Computed values

magnesium copper indium telluride MgCuInTe₃ (Cm), (010) surface plane, 8.9 Å thick / HSE03 / calculated band gap: 1.89 eV
CdSnAsSb(010) (Cc), 9.0 Å thick / HSEsol / calculated band gap: 1.00 eV
vanadium niobium oxide VNbO₄ (C2/m), (110) surface plane, 3.7 Å thick / PBEsol+DMFT / calculated band gap: 1.40 eV
francium lutetium selenide FrLuSe₂ (R3̄m), (112̄0) surface plane, 6.2 Å thick / r2SCAN+rVV10 / calculated band gap: 1.78 eV
PdAsS (P213), (001) surface, 5.9 Å film / v2-sregTM / calculated band gap: 0.00 eV
Fr2Na3LiP2 (Pm) / r2SCANh / calculated band gap: 1.03 eV
BaSrTaNbO₆ (F4̄3m) / HSE / calculated band gap: 0.00 eV
Nb-W-Mo compound Nb₄W₃Mo₄, (110) thin film, thickness: approx. 9 Å, indexing: ordered cell / HSEsol / calculated band gap: 0.00 eV
Sr-Au-Sn compound SrAu₃Sn₂ (C2/m), (001) surface plane, 13.2 Å thick / GGA-PBEsol / calculated band gap: 0.00 eV
Nb₆Mo₂CoNi₃Cu₄ (Fmm2) / GGA-PBEsol / calculated band gap: 0.00 eV
Sc₃As₂Se (C2/c) / r2SCAN+rVV10 / calculated band gap: 0.00 eV
Mg-Zr-Ni compound MgZrNi₂, (010) thin film, film thickness ~10 Å, plane indexed on the ordered lattice, Cd replacing the outermost Mg atoms / HSE / calculated band gap: 0.00 eV
Ta-Au-Cu compound TaAu₂Cu, (110) thin film, about 8 Å thick, with palladium in place of the outermost gold / GGA-PBEsol / calculated band gap: 0.00 eV
platinum selenide PtSe₂ (R3̄m), 2D form, 3-layer-thick film / vdW-DF / calculated band gap: 0.75 eV [measured: PtSe2 (1T bilayer, P-3m1): band gap = 0.62 eV (few layers, film, 2 layers, scanning tunneling spectroscopy)]
Fe-Co-Ni compound FeCo₃Ni₈ (P3̄1m) / HSEsol / calculated band gap: 0.00 eV
iridium oxide IrO₃ (R3̄c), (112̄0) surface plane, 4.8 Å thick / vdW-DF2 / calculated band gap: 0.00 eV